DFT results

[HSE06] CaLaAuCu (P3m1), on the lattice of CaLaIrCu: calculated band gap = 0.0 eV
[LAK] orthorhombic ordered Ge0.1Si0.9 (Imm2): calculated band gap = 1.1 eV
[B3LYP] trigonal HfSn3SSe7 (P3m1), (0001)-plane biaxial strain: +2.4%: calculated band gap = 1.6 eV
[GW (G0W0 from PBEsol)] trigonal InGa5P4As2 (P3m1), in the unit cell of InAl5P4As2: calculated band gap = 1.1 eV
[r²SCAN] monoclinic Cs4AuCuAs2 (C2/m), [100] axis strained uniaxially by -0.75%: calculated band gap = 1.1 eV
[HSE06] NbAg4 (I4/m): calculated band gap = 0.0 eV
[WC] tetragonal Be2CuAlS4 (I-42m): calculated band gap = 2.2 eV
[r2SCAN+SOC] rhombohedral AuZn2Ga (R3m): calculated band gap = 0.0 eV
[DD-RSH-CAM] trigonal BeZnSeTe (P3m1), 1.5 GPa: calculated band gap = 2.7 eV
[DD-RSH-CAM] tetragonal cuprous aluminum tetrabromide (I-4): calculated band gap = 6.2 eV; vs experiment: CuAlBr4 (P-42c): optical gap 4.39 eV (powder, diffuse reflectance onset)
[DD-RSH-CAM] cubic indium orthoniobate (F-43m): calculated band gap = 8.9 eV
[GGA-PBEsol] orthorhombic Be3HgS2Se2 (Fmm2): calculated band gap = 1.9 eV
[PBEsol+D3(BJ)] tetragonal Ba2OTe (P4/nmm), [001]–[100] shear strain: +3%: calculated band gap = 1.5 eV; vs experiment: unstrained Ba2OTe (P4/nmm): band gap 2.93 eV (single crystal, optical absorption edge)
[HSE06] triclinic RbICl (P-1): calculated band gap = 2.9 eV
[HSE06] Sr2RuBO6 (Fm-3m) (remark: not the ground state): calculated band gap = 1.4 eV
[TASK] rhombohedral AlBAs2 (R3m), uniaxial [1-100] strain of -3%, laterally clamped: calculated band gap = 0.8 eV
[GGA-PBEsol] orthorhombic BaSeCl (Immm): calculated band gap = 1.0 eV
[GW (G0W0 from HSE06)] V2O5 (P-1): calculated band gap = 4.1 eV; vs experiment: V2O5 (orthorhombic layered (Pmmn)): optical gap 2.3 eV (single crystal, 300 K, transmission EELS)
[SCAN] hexagonal TiCuAg (P63/mmc): calculated band gap = 0.0 eV
[B3PW91] monoclinic Gd3CsNa2S6 (C2/m): calculated band gap = 3.3 eV
[AM05] cubic potassium metal (Im-3m), (001)-plane biaxial strain: +2%: calculated band gap = 0.0 eV; vs experiment: unstrained K (Im-3m): band gap 0 eV (a metal, no gap)
[HSE06] tetragonal La2W4SiGe3C2 (I4mm), [110] axis strained uniaxially by +1.6%: calculated band gap = 0.0 eV
[HSE06] cubic LiHfPtIn (F-43m): calculated band gap = 1.5 eV
[HSE06] tetragonal In5AlP6 (P-4m2): calculated band gap = 1.7 eV